DFT results

At the r2SCAN+rVV10 level, ZrV2O6F2 (P-3m1) shows an energy of formation of -3.00 eV per atom.
According to r2SCAN+rVV10, thorium monotelluride (ThTe) (P6_3/mmc) has a volume of 31.2 Å³ per atom. Experiment gives ThTe (Pm-3m) a volume of 28.02 Å³/atom (diffraction).